DFT results

AgTlAt2 in I4/mcm / r2SCAN+rVV10 / volume 35 Å³ per atom
Ir2CuZn3 in Cmmm / DFT-r2SCAN / volume 13 Å³ per atom
barium silver bismuth chloride BaAgBiCl6 in P-31c / r2SCAN+rVV10 / volume 30 Å³ per atom
RbPuP2S7 in P21/c / DFT-r2SCAN / volume 26 Å³ per atom; vs expt.: volume 24.93 Å³/atom (diffraction)
intermetallic Mn3Co in I4/mmm / DFT-r2SCAN / volume 13 Å³ per atom
Fe6Rh5Pt in P2/m / DFT-r2SCAN / volume 14 Å³ per atom
intermetallic Ag5In3 in C2/c / DFT-r2SCAN / volume 19 Å³ per atom
Ti2Nb4C3As3 in C2/c / DFT-r2SCAN / volume 14 Å³ per atom
intermetallic Zn5Al4 in I4/mmm / DFT-r2SCAN / volume 15 Å³ per atom
Hf4InC2P in P-6m2 / DFT-r2SCAN / volume 16 Å³ per atom
RhAuGe2 in R-3m / DFT-r2SCAN / volume 17 Å³ per atom
vanadium molybdenum boride VMoB in Pnma / DFT-r2SCAN / volume 11 Å³ per atom
intermetallic Fe2Pt3Cu2 in Cmmm / DFT-r2SCAN / volume 14 Å³ per atom
intermetallic CaMg3Ga2 in C2/m / DFT-r2SCAN / volume 23 Å³ per atom
Li2GaAlSe4 in I-4 / DFT-r2SCAN / volume 23 Å³ per atom
lanthanum iron germanide La2FeGe2 in C2/m / DFT-r2SCAN / volume 24 Å³ per atom
gadolinium iridium chloride Gd6IrCl11 in C2/m / r2SCAN+rVV10 / volume 25 Å³ per atom
La4YP5 in I4/m / r2SCAN+rVV10 / volume 27 Å³ per atom
strontium manganese niobium oxide Sr3Mn2NbO9 in P-3m1 / r2SCAN+U / volume 12 Å³ per atom
strontium arsenide Sr5As4 in Cmce / r2SCAN+rVV10 / volume 30 Å³ per atom
Y3Ni8Rh in R-3m / DFT-r2SCAN / volume 14 Å³ per atom
intermetallic Y6AgZn3 in P21/m / DFT-r2SCAN / volume 25 Å³ per atom
thallium magnesium uranium telluride Tl4MgU3Te8 in R-3m / r2SCAN+rVV10 / volume 34 Å³ per atom
intermetallic Ti2Co3Pt3 in Pmmm / DFT-r2SCAN / volume 13 Å³ per atom